* ZrTaC2 [Pmm2, #25], -0.5% (010) biaxial strain: MACE-MPA-0 (machine-learned potential) energy relative to the unstrained structure 0.884 meV/atom, direction-averaged in-plane stress σ_ip (positive for tension) -2.285 GPa
* ordered MoS1.5Se0.5 [P3m1, #156], -1.5% (0001) biaxial strain: PBE+D3(BJ) V/N 17 Å³/atom
* cubic spinel CuRh2O4, uniaxial [110] strain of +0.75%: DFT (PBEsol) total magnetic moment per atom 0.1 Bohr magnetons per atom
* MoN [P6_3/mmc, #194]: DFT (r2SCAN) V/N 10 Å³/atom [measured: MoN (P63mc): volume = 10.01 Å³/atom (diffraction)]